Simulation summary

Q: What does HSE06 give for a (1 0 0)-oriented ordered Mg0.25Cd0.75Te surface [P-43m] (top layer a half-occupied layer of Cd, then 2 Te, from the bulk band edges)?
A: The E_vac − E_VBM is 5.8 eV.

Task: estimate the r²SCAN+rVV10 with HSE06 band edges result for a native S interstitial in Bi3AcS6 [P21/m] (in the growth that favours it most) (remark: further charges may be stable).
Answer: formation energy in the +4 charge state with the Fermi level at the valence band maximum -1.14 eV, formation energy in the +3 charge state with the Fermi level at the valence band maximum -0.88 eV, formation energy in the +2 charge state with the Fermi level at the valence band maximum -0.56 eV, formation energy in the +1 charge state with the Fermi level at the valence band maximum 0.84 eV, formation energy in the 0 charge state with the Fermi level at the valence band maximum 1.22 eV and formation energy in the -1 charge state with the Fermi level at the valence band maximum 3.41 eV

Q: What does PBE0 give for Al on Zr's site next to F on O's site in HfZrO4 [Pc] (an ordered alloy)?
A: The charge-state transition level (+1/0) referenced to the VBM is 1.03 eV and the charge-state transition level (0/-1) referenced to the VBM is 5.80 eV.

Task: estimate the r2SCAN result for a neutral Ti monovacancy in β-TiBa2O4 (Ti-rich).
Answer: ΔEf 12.6 eV

Task: estimate the HSE06 result for an Y antisite on the Cu site in CuYSe2 [C2/m] (remark: further charges may be stable).
Answer: charge-state transition level (+2/+1) referenced to the VBM 1.33 eV and charge-state transition level (+2/+1) under the CBM 0.64 eV

Q: What does RPA+ on r²SCAN's orbitals give for La_i diffusion in ZnTe (3+ charge state) (remark: The r2SCAN search in the smaller supercell gave a path whose top lies 0.3 eV above this path's highest saddle in that same cell; this method missed its lab check)?
A: The E_mig for diffusion in three dimensions is 0.58 eV.

Experiment gives CaSe (Fm-3m) an electron affinity of 2.32 eV (temperature dependence of conductivity and thermionic emission).
Task: estimate the r²SCAN+rVV10 result for a (2 1 0)-oriented rock-salt CaSe surface (top layer CaSe, then CaSe, from the bulk band edges).
Answer: electron affinity 2.6 eV

Task: estimate the r²SCAN with HSE06 band edges result for a Li dopant on a Sr site in MgSrP3O2N5 [P21/c] (remark: further charges may be stable).
Answer: zero-phonon line (ZPL) for electron capture at q = 0 4.56 eV, relaxation energy for electron capture in charge state 0 0.87 eV, ⟨ħω⟩ (e⁻ capture, initial q = 0) 97 meV, classical electron capture barrier ΔEb (initial charge 0) 3.95 eV, peak emission energy Eem for electron capture at charge 0 (if radiative) 3.70 eV and emission FWHM at 300 K for electron capture in charge state 0 0.70 eV

Q: What does r2SCAN give for the (010) surface of BiMg2O2(PO4) [Cmcm] (ending in half a plane of O over BiMg2)?
A: The γ_surf is 1.2 J m-2.

Task: estimate the r2SCAN result for a (10-11)-oriented Ba3As2O8 surface [R-3m] (top layer a half-occupied layer of Ba, then Ba and O, from the bulk band edges).
Answer: E_vac − E_VBM 4.8 eV

Q: What does r²SCAN+rVV10 give for a (0 1 1)-oriented La5P4Se surface [Immm] (top layer La, then P, La, P, La, P, La and P)?
A: The work function Φ is 2.6 eV.

Q: What does HSE06 give for a (0 0 1)-oriented Mn2BaAs2 surface [I4/mmm] (top layer a half-occupied layer of Ba, then As, from the bulk band edges) (remark: The ionisation energy lies outside the usual range, so it may be wrong)?
A: The E_vac − E_VBM is 1.7 eV.

Task: estimate the r2SCAN result for a neutral Ag monovacancy in PdAgF6 [P-1] (site 1a at 0 0 0, Ag-rich).
Answer: formation energy before relaxation 4.99 eV and ΔM_tot 1 Bohr magnetons

Q: What does r2SCAN give for a (0 1 0)-oriented AlInSr2S5 surface [Cmc21] (top layer a half-occupied layer of S, then S)?
A: The surface relaxation Δz of the outer S atoms (relative to the slab center, outward positive) is -0.06 Å.

Q: What does r²SCAN+rVV10 give for the (10-11) surface of K4CdCl6 [R-3c] (ending in K over Cl, from the bulk band edges)?
A: The E_vac − E_VBM is 6.7 eV.

Task: estimate the r2SCAN result for a dilute solid solution of arsenic in RhY2Si2 [C2/m] (remark: it replaces Si; with a chemical potential of -1.41 eV for the replaced atom).
Answer: solution energy relative to the elemental solute -2.28 eV